Simulation summary

LDA predicts that cubic SrF2 (Fm-3m) has a C33 of 140 GPa, a C44 of 35.9 GPa and a C66 of 35.9 GPa. Experiment gives it a C44 of 32.91 GPa (fluorite, single crystal, 77 K, ultrasonic). HSEsol predicts that CoPt3 (Pm-3m) has a C33 of 343 GPa, a C44 of 128 GPa and a C66 of 128 GPa. Experimentally, it has a C44 of 102 GPa (L12 ordered (Cu3Au type), single crystal, 300 K, inelastic neutron scattering). PBE0 gives Pb5Ge3O11 (P3) a C33 of 70.2 GPa, a C44 of 18.7 GPa and a C66 of 20.4 GPa. Experimentally, Pb5Ge3O11 (P3) has a C33 of 94.2 GPa (298 K, ultrasonic), a C44 of 22.3 GPa (298 K, ultrasonic) and a C66 of 21.3 GPa (298 K, ultrasonic pulse superposition). optB86b-vdW predicts that rutile NiF2 (P42/mnm) has a C33 of 208 GPa, a C44 of 39.4 GPa and a C66 of 94.9 GPa. Measurements on it find a C33 of 220.8 GPa (300 K, ultrasonic pulse superposition), a C44 of 46.5 GPa (300 K, ultrasonic pulse superposition) and a C66 of 99.4 GPa (300 K, ultrasonic pulse superposition). revTPSS gives wolframite-type InTaO4 a C33 of 289 GPa, a C44 of 71.4 GPa and a C66 of 72.0 GPa. BLYP predicts that HfB2O5 (P21/c) has a C33 of 407 GPa, a C44 of 140 GPa and a C66 of 111 GPa. LDA predicts that hcp Y has a C33 of 88.9 GPa, a C44 of 25.0 GPa and a C66 of 25.2 GPa. Experiment gives it a C33 of 76.9 GPa (295 K, measured values compiled by Hearmon), a C44 of 24.3 GPa (hexagonal, single crystal, 298 K) and a C66 of 24.7 GPa (hexagonal, single crystal, 298 K). PBE0 gives cubic perovskite TlMnCl3 (Pm-3m) a C33 of 61.3 GPa, a C44 of 16.2 GPa and a C66 of 16.2 GPa.